Al1 Ni1 Pt1 (space group I4mm, No. 107) by DFT-PBEsol => lowest zone-center optical phonon frequency (negative if imaginary) 134.3 cm-1
fluorite-type barium difluoride, at 2.5 GPa by hybrid DFT (HSE06) => theoretical bandgap energy 9.0 eV [observed: BaF2 (Fm-3m) at ambient pressure: band gap 10.6 eV (probably a direct gap, at 298 K, by two-photon absorption)]
Al1 N2 Y1 (space group P3m1, No. 156), +1.5% biaxial strain in the (0001) plane by PBEsol on HSE06 bands + spin-orbit coupling => direction-averaged μ_e at room temperature 336.5 cm² V⁻¹ s⁻¹, average in-plane electron mobility at room temperature (strain plane) 386.4 cm² V⁻¹ s⁻¹, electron mobility μ_⊥ (perpendicular to the strained plane, T = 300 K) 236.8 cm² V⁻¹ s⁻¹
C2 Mo1 Ta1 (space group P6̄m2, No. 187) by WC => N(E) within ~0.2 eV of E_F 0.506 states/eV per atom, average electron speed at the Fermi level 3.727 10⁵ m/s
cassiterite (stannic oxide), -1.5% biaxial strain in the (001) plane by DFT-PBE => CBM effective mass 0.17 m_e [observed: unstrained SnO2 (P42/mnm): electron mass 0.3 m_e (density-of-states)]
C1 N1 Na1 O1 (space group R3m, No. 160) by DFT (r2SCAN) => CBM effective mass 0.63 m_e
Ni3CuIn2 (space group P-6m2) by MACE-MPA-0 (machine-learned potential) => elastic constant C44 33.90 GPa, ν_H 0.305, longitudinal sound speed in the polycrystalline material 4.375 km/s, v_t (polycrystal) 2.319 km/s, Debye characteristic temperature from elastic data 304.4 K
Bi2 Ca1 Mg2 (space group P3̄m1, No. 164) by DFT (r2SCAN) => mean atomic volume 30 Å³ per atom [observed: volume 29.57 Å³/atom (173 K, diffraction)]
Al2 O7 Rb2 Sb2 (space group P3̄m1, No. 164) by DFT-PBEsol => mean atomic volume 18 Å³ per atom
GeC (space group R-3m) by DFT-PBEsol => lowest zone-center optical phonon frequency (negative if imaginary) 129.7 cm-1, Tr(κ_L)/3 at room temperature 142.5 W/mK, basal-plane (⊥ c) lattice thermal conductivity at room temperature 153.3 W/mK, lattice thermal conductivity parallel to c (300 K) 120.9 W/mK, Tr(κ_L)/3 at room temperature with zero isotopic mass variance 211.1 W/mK
B2 HfRu (space group Pm3̄m, No. 221) by DFT-PBEsol => bulk resistivity at room temperature 6 μΩ cm
B6 Nb1 Ti2 (space group R3̄m, No. 166) by DFT-PBEsol => K_0 279 GPa
alpha-Zr₂N₂S by DFT (r2SCAN) => ΔE_f -2.0 eV/atom
B4 magnesium selenide, +2% biaxial strain in the (0001) plane, other dimensions held by DFT-PBE => CBM effective mass 0.19 m_e
B1 thallous chloride by DFT-PBEsol => Hill-averaged shear modulus G_H 7.56 GPa, Hill-averaged Young's modulus 20.48 GPa, elastic constant C11 51.28 GPa, elastic constant C12 9.56 GPa, elastic constant C44 3.21 GPa [observed: TlCl (Pm-3m): shear modulus 9.3 GPa, Young's modulus 24 GPa]
rhenium (space group Fm3̄m, No. 225) by SevenNet-l3i5 (machine-learned potential) => Hill-averaged shear modulus G_H 96.86 GPa, Hill-averaged Young's modulus 267.1 GPa, elastic constant C11 455.1 GPa, elastic constant C12 324.6 GPa, elastic constant C44 126.2 GPa, ν_H 0.379 [observed: Re (P63/mmc): shear modulus 178.6 GPa; Re (hcp, P63/mmc): Young's modulus 469 GPa, Poisson's ratio 0.3]